Simulation summary

Task: estimate the PET-OMat-S (machine-learned potential) result for Nb₂CoNi (Pmmm, no. 47).
Answer: shear modulus (VRH average) 39.24 GPa, Hill Young's modulus E_H 110.1 GPa, ν_H 0.403, polycrystalline longitudinal sound velocity 5.230 km s⁻¹, speed of sound (shear waves, polycrystal) 2.110 km s⁻¹ and elastic-constant Debye temperature T_D 293.1 K

Q: What does PBE give for Cr2PtP (C2)?
A: The unit cell dimension a is 13.48 Å, the lattice parameter b is 4.548 Å, the lattice parameter c is 9.455 Å and the interaxial angle β in the conventional cell is 133.6 °.

Task: estimate the PBE+U result for La₃YMn₂O₈ (P4mm, no. 99).
Answer: unit cell dimension a 4.110 Å and lattice parameter c 12.19 Å

Q: What does HSE06@PBE give for MgCdGe2O6 (R3)?
A: The calculated E_gap is 3.89 eV.

Q: What does SevenNet-l3i5 (machine-learned potential) give for Zr2VN3 (Immm) (remark: without LO-TO splitting)?
A: The highest Γ-point phonon frequency is 523 1/cm.

Q: What does WC give for Fe₅CoNi₂B₈ (Pm, no. 6) (uniaxial strain ε = +2% along [100])?
A: The magnetization M is 0.24 Bohr magnetons per atom.

Task: estimate the PBE result for Zn₃SO₂ (Cmc2₁, no. 36) (+1% (001) biaxial strain).
Answer: average volume per atom 14.8 Å3/atom

Q: What does SCAN give for ScCrGa₂ (P4/mmm, no. 123) (remark: not the ground state)?
A: The magnetization M is 0.73 Bohr magnetons per atom.

Task: estimate the PBE result for KBiHf₂O₆ (Pmm2, no. 25) (uniaxially strained by +3% along [100], zero transverse strain).
Answer: calculated minimum direct band gap 3.159 eV

Task: estimate the LDA result for Al₄P₂AsSb (P4̄2m, no. 111) (uniaxial strain ε = -3.6% along [110]).
Answer: softest optical mode frequency at q = 0 (negative if unstable) 80.47 1/cm

Task: estimate the PET-OMat-S (machine-learned potential) result for Ru3RhAl4 (Im-3m).
Answer: compression modulus 194 GPa

Task: estimate the PBEsol result for AuCu3Sn4 (Pmma).
Answer: average volume per atom 19.5 Å3/atom

Task: estimate the SevenNet-0+D3(BJ) (machine-learned potential) result for NaAsNF (R3m, no. 160).
Answer: average volume per atom 12.9 Å3/atom

Q: What does PBEsol+D3 give for ordered GaTe₀.₅Se₀.₅ (P3m1, no. 156)?
A: The softest optical mode frequency at q = 0 (negative if unstable) is 20.64 1/cm.

Q: What does r²SCAN+rVV10 give for GaVC₂ (P6₃mc, no. 186)?
A: The average volume per atom is 11.9 Å3/atom.

Task: estimate the PBEsol result for BaSrFeH₆ (F4̄3m, no. 216).
Answer: average volume per atom 12.2 Å3/atom

Task: estimate the MEAM (force field) result for PdNi (R3̄m, no. 166) (uniaxial strain ε = -1% along [112̄0]).
Answer: average volume per atom 13.1 Å3/atom

Task: estimate the LDA result for CdMnO₂ (R3̄m, no. 166) (remark: doubtful).
Answer: mean density of states in a window of roughly ±0.2 eV centred on E_F 0.180 states/eV per atom and spin polarization ratio near the Fermi energy 83.15 %

Task: estimate the PBEsol result for zinc-blende GaP (F-43m).
Answer: ρ_calc 4.157 g/cm3, mean NN distance 2.355 Å, unit cell dimension a 5.439 Å and mean distance between the phosphorus site and the 4 closest atoms 2.355 Å
Measurements on GaP (F-43m) find a density of 4.1 g/cm³ (cubic, 293 K) and a = 5.436 Å (sphalerite, X-ray diffraction).

Task: estimate the r2SCAN result for ZnGeAs₂ (P4̄m2, no. 115).
Answer: average volume per atom 22.6 Å3/atom
In the lab, ZnGeAs2 (I-42d) shows a volume of 22.40 Å³/atom (diffraction).

Q: What does PBE give for Sn₂ScNbO₆ (P4/mmm, no. 123)?
A: The calculated minimum direct band gap is 1.167 eV.

Task: estimate the PBEsol result for a sheet of InGaSe2 (-1.5% biaxial strain in its plane).
Answer: hole conductivity effective mass (directional harmonic mean) 0.324 mₑ

Q: What does PBE give for CdMnTe₂ (Cm, no. 8) (+0.75% (001) biaxial strain)?
A: The average volume per atom is 34.2 Å3/atom.

Task: estimate the r2SCAN result for SmO (P63/mmc) (at 12 GPa) (remark: doubtful: it includes the strain energy of another functional's geometry).
Answer: enthalpy difference with respect to the B1 phase 184.8 meV per atom